Benchmark for C4H16N2O8S2Zn (C2/m)

Volume: calculated: r2SCAN+rVV10 9.11 Å³/atom | lab: 9.70 Å³/atom (223 K, diffraction)